First-principles data

| formula | symmetry | system | functional | result | observed |
|---|---|---|---|---|---|
| HfAl2BaO6 | R32 | - | DFT-PBEsol | length of lattice vector a 5.349 angstrom; cell parameter along the c axis 13.10 angstrom; density 7.148 g cm⁻³; nearest-neighbor distance averaged over all atoms 1.996 angstrom | - |
| Al2PtCo | P2/m | - | DFT-PBEsol | length of lattice vector a 6.283 angstrom; cell parameter along the b axis 3.248 angstrom; cell parameter along the c axis 7.942 angstrom; density 9.973 g cm⁻³; nearest-neighbor distance averaged over all atoms 2.509 angstrom; β (conventional cell) 108.3 deg | - |
| HfZr3Au6In6 | I-42m | - | DFT-PBE | length of lattice vector a 6.093 angstrom; cell parameter along the c axis 17.64 angstrom; density 11.78 g cm⁻³; nearest-neighbor distance averaged over all atoms 3.036 angstrom; shortest In nearest-neighbour distance 3.030 angstrom; d_max from In to its first coordination shell 3.127 angstrom | - |
| GaZn2AgO4 | P2/m | uniaxially strained by -1.2% along [001] | DFT-PBEsol | length of lattice vector a 5.405 angstrom; cell parameter along the b axis 2.961 angstrom; cell parameter along the c axis 6.168 angstrom; density 6.870 g cm⁻³; nearest-neighbor distance averaged over all atoms 2.005 angstrom; shortest Ga nearest-neighbour distance 1.985 angstrom | - |
| TiW3ZrC5 | R3m | (0001) biaxial strain, ε = -2.4% | DFT-PBEsol | length of lattice vector a 3.039 angstrom; cell parameter along the c axis 38.95 angstrom; density 12.00 g cm⁻³; nearest-neighbor distance averaged over all atoms 2.160 angstrom; shortest Zr nearest-neighbour distance 2.258 angstrom; d_max from Zr to its first coordination shell 2.280 angstrom | - |
| GeSi2N4 | Pm | uniaxially strained by +1.5% along [100] | DFT-PBEsol | length of lattice vector a 7.874 angstrom; cell parameter along the b axis 2.962 angstrom; cell parameter along the c axis 7.754 angstrom; density 3.931 g cm⁻³; nearest-neighbor distance averaged over all atoms 1.758 angstrom; shortest Ge nearest-neighbour distance 1.798 angstrom | - |
| Ni4Cu3MgO8 | R-3m | - | PBE+U | length of lattice vector a 5.983 angstrom; cell parameter along the c axis 14.70 angstrom | - |
| Nb3TaN4 | P-6m2 | uniaxially strained by +0.75% along [0001] | DFT-PBEsol | length of lattice vector a 5.856 angstrom; cell parameter along the c axis 2.882 angstrom; density 10.01 g cm⁻³; nearest-neighbor distance averaged over all atoms 2.213 angstrom; shortest Nb nearest-neighbour distance 2.218 angstrom; d_max from Nb to its first coordination shell 2.229 angstrom | - |
| Nb4AsP3 | Cm | - | DFT-PBE | length of lattice vector a 11.98 angstrom; cell parameter along the b axis 3.361 angstrom; cell parameter along the c axis 6.789 angstrom; density 6.834 g cm⁻³; nearest-neighbor distance averaged over all atoms 2.551 angstrom; β (conventional cell) 106.4 deg | - |
| AlBSb2 | R3m | (0001) biaxial strain, ε = +0.75% | DFT (r2SCAN) | length of lattice vector a 4.064 angstrom; cell parameter along the c axis 20.24 angstrom; density 4.840 g cm⁻³; nearest-neighbor distance averaged over all atoms 2.405 angstrom; shortest B nearest-neighbour distance 2.296 angstrom; d_max from B to its first coordination shell 2.451 angstrom | - |
| AgPt2IrMo4 | Pmm2 | - | DFT (r2SCAN) | length of lattice vector a 2.743 angstrom; cell parameter along the b axis 4.490 angstrom; cell parameter along the c axis 9.923 angstrom; density 14.60 g cm⁻³; nearest-neighbor distance averaged over all atoms 2.740 angstrom; shortest Ir nearest-neighbour distance 2.743 angstrom | - |
| Gd2OSe2 | Pnma | - | DFT-PBEsol | length of lattice vector a 15.98 angstrom; cell parameter along the b axis 3.920 angstrom; cell parameter along the c axis 6.997 angstrom; density 7.401 g cm⁻³; nearest-neighbor distance averaged over all atoms 2.487 angstrom | a = 16.05, b = 3.938, c = 7.031 Å (153 K, diffraction, on the paper's own axes) |
| Ge3Si3N8 | P31c | (0001) biaxial strain, ε = +2% | DFT (r2SCAN) | length of lattice vector a 8.117 angstrom; cell parameter along the c axis 5.723 angstrom; density 4.212 g cm⁻³; nearest-neighbor distance averaged over all atoms 1.775 angstrom; shortest N nearest-neighbour distance 1.744 angstrom; d_max from N to its first coordination shell 1.887 angstrom | - |
| SRO | P4/mmm | - | DFT-PBE | length of lattice vector a 3.990 angstrom; cell parameter along the c axis 3.923 angstrom; density 6.292 g cm⁻³; nearest-neighbor distance averaged over all atoms 2.142 angstrom | SrRuO3 (orthorhombic, Pnma): density = 6.484 g/cm³ |
| rocksalt indium monotelluride | - | at 4 GPa | DFT-PBEsol | length of lattice vector a 6.019 angstrom; density 7.385 g cm⁻³; nearest-neighbor distance averaged over all atoms 3.009 angstrom; shortest In nearest-neighbour distance 3.009 angstrom; d_max from In to its first coordination shell 3.009 angstrom; volumetric change -6.767 % | InTe (I4/mcm) at ambient pressure: density = 6.29 g/cm³ (298 K); InTe (NaCl type, Fm-3m): a = 6.154 Å (metastable, retained from high pressure, X-ray powder diffraction) |
| Ru2WTi | P4/mmm | - | DFT (r2SCAN) | length of lattice vector a 2.978 angstrom; cell parameter along the c axis 6.584 angstrom; density 12.34 g cm⁻³; nearest-neighbor distance averaged over all atoms 2.640 angstrom; shortest Ru nearest-neighbour distance 2.607 angstrom; d_max from Ru to its first coordination shell 3.074 angstrom | - |
| rutile germanium dioxide | - | (001) biaxial strain, ε = +1.5% | DFT-PBE | length of lattice vector a 4.553 angstrom; cell parameter along the c axis 2.883 angstrom; density 5.812 g cm⁻³; nearest-neighbor distance averaged over all atoms 1.897 angstrom; shortest Ge nearest-neighbour distance 1.897 angstrom; d_max from Ge to its first coordination shell 1.987 angstrom | unstrained GeO2 (argutite (tetragonal), P42/mnm): a = 4.395, c = 2.852 Å; unstrained GeO2 (rutile, P42/mnm): density = 6.277 g/cm³ |
| Pt2SrPbO6 | P-6m2 | - | DFT (r2SCAN) | length of lattice vector a 5.443 angstrom; cell parameter along the c axis 5.551 angstrom; density 9.107 g cm⁻³; nearest-neighbor distance averaged over all atoms 2.172 angstrom | - |
| CdGeSb2Se5 | P3m1 | (0001) biaxial strain, ε = +0.5% | rev-vdW-DF2 | length of lattice vector a 4.081 angstrom; cell parameter along the c axis 15.85 angstrom; density 5.983 g cm⁻³; nearest-neighbor distance averaged over all atoms 2.824 angstrom; shortest Cd nearest-neighbour distance 2.838 angstrom; d_max from Cd to its first coordination shell 2.852 angstrom | - |
| CoPd | R-3m | -1% uniaxial strain along [0001] | DFT-PBEsol | length of lattice vector a 2.649 angstrom; cell parameter along the c axis 12.58 angstrom; density 10.78 g cm⁻³; nearest-neighbor distance averaged over all atoms 2.595 angstrom; shortest Pd nearest-neighbour distance 2.595 angstrom; d_max from Pd to its first coordination shell 2.649 angstrom | - |
| LiV2P2O8 | P21 | - | PBE+U | length of lattice vector a 4.838 angstrom; cell parameter along the b axis 10.34 angstrom; cell parameter along the c axis 5.935 angstrom; β (conventional cell) 90.80 deg | - |
| Co3Mn4O6F6 | I-43m | - | PBE+U | length of lattice vector a 8.115 angstrom | - |
| AgLi4F5 | I4/mmm | - | DFT-PBEsol | length of lattice vector a 3.141 angstrom; cell parameter along the c axis 21.37 angstrom; density 3.634 g cm⁻³; nearest-neighbor distance averaged over all atoms 1.950 angstrom | - |
| Rb2GeSe3 | C2/m | - | DFT-PBEsol | length of lattice vector a 13.93 angstrom; cell parameter along the b axis 7.083 angstrom; cell parameter along the c axis 10.01 angstrom; density 3.924 g cm⁻³; nearest-neighbor distance averaged over all atoms 2.697 angstrom; β (conventional cell) 124.6 deg | a = 13.885, b = 7.133, c = 9.984 Å (X-ray diffraction, on the paper's own axes) |